First-principles data

Within HSE, a (100) film of PdAu4In (about 9 Å thick (on the ordered crystal's own axes), with Ni for the outermost Au) is found to have an electron spin polarization in an energy window around E_F of -1.00 % and a maximum local spin moment of 0.997 Bohr magnetons.
A Sb-for-Ti substitution in alpha-Ti₂O₃ (substitution level 1/16) was studied in r²SCAN (remark: doubtful), where its energy of substitution equals 6.96 eV.
Within HSE, HfTi3C2N2 in P4mm is found to have a density of states within about 0.4 eV of the Fermi energy of 0.212 states/eV per atom.
Within HSE, a neutral H interstitial in La2Cr2C3 in C2/m (28-atom cell) is found to have a density of states within about 0.4 eV of the Fermi energy of 0.447 states/eV per atom.
Within HSE, a Ni-for-Li substitution (site 2 of 2) in hexagonal LiO (substitution level 1/16) is found to have a computed energy of the lowest unoccupied state relative to the highest occupied state of 2.181 eV, a total magnetic moment per cell of 1 Bohr magnetons and a maximum local spin moment of 1.083 Bohr magnetons.
Within r2SCAN+SOC, an In-for-Ge substitution in La₂Rh₃Ge (lanthanum rhodium germanide) in R-3m, #166 (substitution level 1/4) is found to have a density of states within about 0.4 eV of the Fermi energy of 0.492 states/eV per atom.
The (110) surface of YbPb in P4/mmm (12.5 Å film) was studied in HISS (remark: doubtful), where its density of states within about 0.2 eV of the Fermi energy equals 0.386 states/eV per atom.
Ba3Ru2BiO9 in P-3m1 was studied in HSE (remark: doubtful: the cells may differ in a second way, such as a distortion that only some of them made, so their differences needn't come from the stated change), where its density of states within about 0.4 eV of the Fermi energy equals 0.405 states/eV per atom.
Within HSE, a (010) slab of Y₂S₃ (yttrium sulfide) in Pnma, #62 (5.7 Å thick film) is found to have an electron affinity (EA) of 3.47 eV.
Within LDA, a (010) slab of Ag₂SnSSe₂ in Cmc2₁, #36 (7.2 Å thick film) is found to have an electron affinity (EA) of 4.90 eV.
Cr substituting for Ga in Ti2GaN in P63/mmc (1 in 8) was studied in r²SCAN, where its a-axis lattice constant equals 2.990 Å, its lattice constant c equals 13.36 Å, its average distance from the dopant site to its 12 nearest neighbors equals 2.898 Å and its atomic volume change ΔΩ/Ω_0 equals 0.324 %.
Within GGA-PBEsol, AgHgSI in P2₁2₁2₁, #19 is found to have an atomic volume of 28.3 Å3/atom. Measurements on AgHgSI (Pmma) find a volume of 29.06 Å³/atom (diffraction).
Within MACE-MPA-0 (machine-learned potential), a Hf-for-Nb substitution in NbTe₄ (niobium telluride) in C2/c, #15 (substitution level 1/6) is found to have an energy of substitution of -0.85 eV.
Within r2SCAN+rVV10, a La-for-Ba substitution (site 2 of 2) in Ba₂MnO₃ (barium manganese oxide) in C2/c, #15 (substitution level 1/8) (remark: not the ground state) is found to have a computed widest gap in the density of states around E_F of 0.404 eV and a computed energy of the lowest unoccupied state relative to the highest occupied state of 0.404 eV.
A (100) slab of Sc₅Sb₄S in I4/mmm, #139 (8.1 Å thick film) was studied in v2-sregTM, where its density of states within about 0.2 eV of the Fermi energy equals 0.467 states/eV per atom.
Within HISS, a (100) film of MgBiS2Br (about 13 Å thick (on the ordered crystal's own axes)) is found to have an electron affinity (EA) of 3.67 eV.